Computed values

| compound | space group | system | functional | remark | result | experiment |
|---|---|---|---|---|---|---|
| Ti2HfCN2 | P3m1, #156 | - | GGA-PBEsol | - | lowest zone-center optical phonon frequency (negative if imaginary) 146.6 1/cm | - |
| Hf3NbN4 (hafnium niobium nitride) | R-3m, #166 | -2% equibiaxial strain in (0001) | RPBE | doubtful | mean density of states in a window of roughly ±0.2 eV centred on EF 0.358 states/eV per atom | - |
| ScLuAl2O6 (scandium lutetium aluminum oxide) | P-3m1, #164 | applied [0001]–[1-100] shear of +2.25% | SCAN | - | computed minimum direct band gap 4.840 eV | - |
| NiFe intermetallic | R-3m, #166 | +1.5% equibiaxial strain in (0001) | GGA-PBEsol | - | cell volume per atom 11.1 Å^3/atom | unstrained NiFe (P4/mmm): volume = 11.49 Å³/atom (diffraction) |
| Pb2ZrTiO6 (lead zirconium titanium oxide) | Pmm2, #25 | - | SevenNet-l3i5 (machine-learned potential) | - | lowest zone-center optical phonon frequency (negative if imaginary) -146.4 1/cm | - |
| CdHgTe2 | Pmn21 | - | PET-MAD-S 1.6 (machine-learned potential) | - | isotropic shear modulus μ (Hill approximation) 13.46 GPa; Young's modulus (Voigt–Reuss–Hill average) 36.19 GPa; ν (Hill average) 0.344; longitudinal wave velocity of the polycrystalline aggregate 2.918 km/s; shear sound speed (polycrystalline) 1.421 km/s; θD^el 144.8 K | - |
| Y2GaAlN4 | P3m1 | - | GGA-PBEsol | - | mass density 4.802 g/cm³; ⟨dNN⟩ 2.021 angstrom; lattice constant a 3.447 angstrom; c lattice constant 22.22 angstrom; mean bond length between the Y site and its 4 nearest neighbours 2.193 angstrom | - |
| Ga2AlP3 (gallium aluminum phosphide) | P3m1, #156 | keeping the Ga2AlAs3 lattice | PET-OMAD-S+D3(BJ) (machine-learned potential) | - | K0 51 GPa | - |
| NaZnCO3F | P-6m2, #187 | under 4 GPa | HSE06@PBE | - | computed minimum direct band gap 4.153 eV | - |
| Al8Te3Se3S2 | Pm, #6 | - | rSCAN | doubtful: it includes the strain energy of another functional's geometry | ΔEf -0.72 eV atom⁻¹ | - |
| SnSbCl | P3m1, #156 | - | r2SCAN+D3(BJ) | - | cell volume per atom 30.5 Å^3/atom | - |
| Ag2Sc2TeSe3 | Fmm2, #42 | - | GGA-PBE | - | cell volume per atom 29.6 Å^3/atom | - |
| TiGe (titanium germanide) | P63/mmc, #194 | - | optB88-vdW | - | cell volume per atom 21.5 Å^3/atom | - |
| LaSi2 (lanthanum silicide) | I4/mmm, #139 | - | LDA | - | mean density of states in a window of roughly ±0.2 eV centred on EF 0.498 states/eV per atom; Fermi-surface average of vF 6.309 10⁵ m/s | - |
| Re3Mn3In2C2 (rhenium manganese indium carbide) | P4mm, #99 | +1% equibiaxial strain in (110) | LDA | not the ground state | mean density of states in a window of roughly ±0.2 eV centred on EF 0.977 states/eV per atom; spin polarization around the Fermi energy 6.60 %; highest spin magnetic moment among all atomic sites 1.891 μB | - |
| Hf3ScTi4Si8 (hafnium scandium titanium silicide) | Pm, #6 | +2.4% equibiaxial strain in (001) | GGA-PBEsol | - | cell volume per atom 16.3 Å^3/atom | - |
| Cd2SSe | Pmn21, #31 | applied [100]–[010] shear of +2.4% | PBE0 | - | computed minimum direct band gap 2.409 eV | - |
| WVSe4 | P21/c | spins alternating (001) planes | r2SCAN+rVV10 | - | computed band-gap energy 0.00 eV | - |
| 3R-MoSSe | R3m | +2% biaxial strain in the (0001) plane | GLLB-SC | - | computed band-gap energy 0.89 eV | MoSSe (P3m1): optical gap = 1.68 eV (film, 1 layer, photoluminescence) |
| CaHfAg2Sn4 intermetallic | P4/mmm, #123 | - | GGA-PBEsol | - | cell volume per atom 21.9 Å^3/atom | - |
| CrMoCN | P3m1, #156 | - | r²SCAN | - | magnetic moment per atom 0.24 Bohr magnetons per atom | - |
| Co3NiSi8 (cobalt nickel silicide) | R-3m, #166 | - | MACE-MPA-0 (machine-learned potential) | - | cell volume per atom 13.1 Å^3/atom | - |
| Co5AgNi4 intermetallic | P3m1, #156 | - | GGA-PBEsol | - | mean density of states in a window of roughly ±0.2 eV centred on EF 1.037 states/eV per atom; spin polarization around the Fermi energy -69.28 %; highest spin magnetic moment among all atomic sites 1.702 μB | - |
| NaLiBa6N2 (sodium lithium barium nitride) | P-6m2, #187 | - | RPBE | - | ΔEf -0.36 eV atom⁻¹ | - |
| SiO2 | Fd-3m, #227 | - | r²SCAN | - | lattice constant a 7.403 angstrom; mass density 1.968 g/cm³; ⟨dNN⟩ 1.603 angstrom | a = 7.18 Å (cristobalite, single crystal, cubic), density = 2.2 g/cm³ (β-cristobalite, high-temperature form) |
| PbGeCSi | P3m1, #156 | -3.6% equibiaxial strain in (0001) | GGA-PBEsol | - | (0001) out-of-plane strain 1.651 % | - |
| Cd2SbBr | R-3m, #166 | - | GGA-PBE | - | lowest zone-center optical phonon frequency (negative if imaginary) 25.73 1/cm | - |
| orthorhombic GeS | Pnma, #62 | - | optB88-vdW | doubtful: it includes the strain energy of another functional's geometry | ΔEf -0.43 eV atom⁻¹ | formation enthalpy = -69 kJ/mol (298 K) |
| Ni6GeSi5 | Pmm2, #25 | -3.6% equibiaxial strain in (001) | GGA-PBEsol | - | lattice constant a 2.913 angstrom; length of lattice vector b 3.148 angstrom; c lattice constant 14.49 angstrom; mass density 7.061 g/cm³; ⟨dNN⟩ 2.324 angstrom; shortest Si nearest-neighbour distance 2.309 angstrom | - |
| Sn4SSe3 | P4/mmm, #123 | - | GGA-PBEsol | - | lowest zone-center optical phonon frequency (negative if imaginary) -39.90 1/cm | - |
| Cd2SnZnO4 (cadmium tin zinc oxide) | Amm2, #38 | under 2 GPa | PBE+D3(BJ) | doubtful | computed minimum direct band gap 1.596 eV | - |
| Hf2ZrN2 (hafnium zirconium nitride) | R-3m, #166 | +2.4% equibiaxial strain in (10-10) | PET-OMAD-S (machine-learned potential) | - | strain energy 17.95 meV atom⁻¹; average of the two in-plane principal stresses (tension taken as positive) 8.354 GPa | - |